Simulation summary

Task: estimate the r2SCAN+rVV10 result for RhCo4Al5 (space group #123) (remark: doubtful: it includes the strain energy of another functional's geometry).
Answer: energy of formation -0.65 eV per atom

Task: estimate the DFT-r2SCAN result for LaPtAs (space group #109).
Answer: energy of formation -1.45 eV per atom

Q: What does r2SCAN+SOC give for Lu2Pt (space group Pnma) (remark: doubtful: it includes the strain energy of another functional's geometry)?
A: The energy of formation is -1.07 eV per atom.

Task: estimate the HSE06+D3(BJ) result for a sheet of InGaSe3 (space group Cmc21) (1 layer) (remark: doubtful: it includes the strain energy of another functional's geometry).
Answer: energy of formation -0.59 eV per atom

Task: estimate the SevenNet-l3i5+D3(BJ) (machine-learned potential) result for elpasolite Cs2NaLaCl6 (space group Fm-3m).
Answer: energy of formation -2.31 eV per atom
Measurements on it find a formation enthalpy of -2391 kJ/mol (ideal cryolite (elpasolite), cubic, single crystal, 298 K, solution calorimetry with thermochemical cycle).

Q: What does r2SCAN+D3(BJ) give for CuAs7PS7Br (space group #14)?
A: The energy of formation is -0.27 eV per atom.

Task: estimate the r2SCAN+SOC result for Hf2TiNbN4 (space group #119) (remark: doubtful: it includes the strain energy of another functional's geometry).
Answer: energy of formation -1.70 eV per atom

Task: estimate the DFT-r2SCAN result for Y5N (space group #166).
Answer: energy of formation -0.59 eV per atom

Q: What does DFT-PBEsol give for Zr5GaIn2 (space group I4/mcm)?
A: The energy of formation is -0.43 eV per atom.

Task: estimate the MACE-MPA-0 (machine-learned potential) result for Mg5InGa2 (space group C222).
Answer: energy of formation -0.07 eV per atom

Q: What does SevenNet-0 (machine-learned potential) give for NbW3Co4Ge4 (space group #6)?
A: The energy of formation is -0.20 eV per atom.

Task: estimate the DFT (LDA) result for TiAl2 (space group Pmmn) (remark: doubtful: it includes the strain energy of another functional's geometry).
Answer: energy of formation -0.20 eV per atom